First-principles data

## Cu1 Ga1 Mo4 in I422
PET-OMat-S (machine-learned potential) results
elastic constant C44: 78.62 GPa
Poisson's ratio (Hill average): 0.363
longitudinal speed of sound in a polycrystal: 5.216 km/s
transverse speed of sound in a polycrystal: 2.417 km/s
elastic Debye temperature: 327.2 K

## C4 Ta1 W1 Zr2 in P2/m, in the TaWV₂C₄ lattice
r²SCAN results
electron-phonon coupling constant λ: 0.524
electrons' mean free path at 300 K: 7.454 nm

## alpha-cristobalite GeO2 in P41212, +3% biaxial strain in the (110) plane
PBEsol results
static dielectric constant: 5.6
lab value: unstrained GeO2 (P42/mnm): static permittivity 14.5 (single crystal, in the basal plane, infrared reflectance)

## Se3 Ta1 Te1 W1 in P3m1, (0001)-plane biaxial strain: +3%
rev-vdW-DF2 results
remark: without LO-TO splitting
highest zone-center phonon frequency: 269 cm-1

## Ba2 Bi3 P1 Zn4 in C222, (001)-plane biaxial strain: +3%
r²SCAN results
remark: without LO-TO splitting
highest zone-center phonon frequency: 179 cm-1

## Ca1 Cu1 Ni1 Si1 in P6₃mc
r²SCAN results
formation energy: -0.45 eV/atom

## Ca1 Ga1 Ir1 Mg1 in R3m
PBEsol results
elastic Debye temperature: 215.4 K

## Mg1 Nb1 Ni2 in P4/mmm
r²SCAN+SOC results
remark: doubtful
density of states within about 0.2 eV of the Fermi level: 0.593 states/eV per atom